First-principles data

When tungsten trisulfide (space group Cmcm, orthorhombic) is calculated with DFT (LDA), the volume is 25.2 Å³/atom. When CdIn<sub>2</sub>Se<sub>2</sub>Te<sub>2</sub> (space group C2, monoclinic) (-3% uniaxial strain along [100]) is calculated with PBEsol+D3(BJ), the volume is 29.8 Å³/atom. When InGa<sub>3</sub>O<sub>6</sub> (space group R3, rhombohedral) (+3% biaxial strain in the (0001) plane) is calculated with PET-OMAD-S+D3(BJ) (machine-learned potential), the volume is 10.6 Å³/atom. We ran MEAM (force field) on MnCo<sub>3</sub>Ni (space group R3m, rhombohedral) (at 2 GPa) and found that its volume is 11.1 Å³/atom. When MgCdZnTe<sub>3</sub> (space group P3m1, trigonal) (+1% biaxial strain in the (0001) plane) is calculated with DFT (r2SCAN), the volume is 32.9 Å³/atom. We ran PET-OMAD-S (machine-learned potential) on SrCu<sub>2</sub>As<sub>2</sub> (space group I4/mmm, tetragonal) and found that its volume is 18.4 Å³/atom. When In<sub>2</sub>GaAlP<sub>4</sub> (space group Cm, monoclinic) is calculated with DFT (r2SCAN), the volume is 22.9 Å³/atom. When In<sub>2</sub>NP (space group P3m1, trigonal) is calculated with SCAN, the volume is 20.2 Å³/atom. We ran DFT (LDA) on SnSeTe (space group P3m1, trigonal) and found that its volume is 27.0 Å³/atom. When WNbCN (space group P-6m2, hexagonal) is calculated with WC, the volume is 12.2 Å³/atom. We ran PET-OMat-S (machine-learned potential) on ZrTi<sub>2</sub>PdSi<sub>4</sub> (space group Pm, monoclinic) and found that its volume is 15.9 Å³/atom. We ran DFT (PBE) on hcp Sc (space group P63/mmc) and found that its volume is 24.6 Å³/atom. When Sc (P63/mmc) is measured, the volume is 24.81 Å³/atom (diffraction).